[DFT-HSE06] wurtzite BP (10-10) surface, 11.0 Å thick: calculated smallest direct gap = 2.374 eV; vs experiment: BP (F-43m): smallest direct gap 4.25 eV (film, photo- and electroreflectance)
[HSE03] ordered Sc0.5Ga0.5N (R-3m): calculated smallest direct gap = 3.780 eV
[DFT-PBE] orthorhombic InS (Pnnm): calculated smallest direct gap = 1.571 eV; vs experiment: smallest direct gap 2.58 eV (orthorhombic, single crystal, 10 K, optical absorption)
[DFT-HSE06] C (Fd-3m), (111) surface, 12.3 Å film, hydrogen-capped: calculated smallest direct gap = 3.322 eV; vs experiment: bulk C (diamond, Fd-3m): smallest direct gap 7.12 eV (onset of direct absorption, natural diamond, optical absorption)
[DFT-PBEsol] vacancy-ordered double perovskite Cs2SnBr6: calculated smallest direct gap = 1.264 eV
[HSE06@PBE] niningerite (MgS), (001) face, 10.4 Å thick: calculated smallest direct gap = 4.343 eV
[RPBE+D3] MgCdCl2Br2 (Cm), isolated sheet, 2-layer-thick film: calculated smallest direct gap = 3.736 eV
[PBE+D3(BJ)] γ-GaSe (R3m), sheet, 3 layers: calculated smallest direct gap = 1.278 eV; vs experiment: GaSe (R3m): band gap 3.5 eV (film, doped, 1 layer, 77 K, Scanning tunnelling spectroscopy)
[HSE06@PBE] cubic SrF2 (110) surface (Fm-3m), 8.2 Å thick: calculated smallest direct gap = 7.566 eV
[DFT-HSE06] NaSbSeTe (Pmn21), isolated sheet, 1L (remark: doubtful: the k-mesh, or the interpolation on it, may be too coarse): calculated smallest direct gap = 0.466 eV
[HSE06@PBE] CsKO (F-43m), (110) surface, 9.3 Å film: calculated smallest direct gap = 2.357 eV
[GLLB-SC] Ge2Sb4SeTe7 (Cm): calculated smallest direct gap = 0.438 eV